The (110) surface plane of orthorhombic ZrGeTe₄ (Cmc2₁) (3.8 Å film) was studied in PBEsol, where its calculated Eg equals 1.1 eV. As measured, ZrGeTe4 (Cmc21) has an optical gap of 0.5 eV (roughly, an indirect gap, at room temperature, from a Tauc plot, on bulk flakes).
The point defect Vac_Mo⁰ in tetragonal MoWO₆ (P4mm) (32-atom cell, from the pure elements) was studied in PBEsol (remark: doubtful: it includes the strain energy of another functional's geometry), where its formation enthalpy equals 15.4 eV.
Within r2SCAN+rVV10, a sheet of orthorhombic CrOCl (Pmmn) (2 layers) is found to have a cleavage energy Ecl of 0.2 J m-2.
Within PBEsol, the point defect Vac_O⁰ (next to 2 Ge and 1 Ti) in orthorhombic HfTiGe₂O₈ (Immm) (36-atom cell, from the pure elements) is found to have a formation enthalpy of 4.4 eV.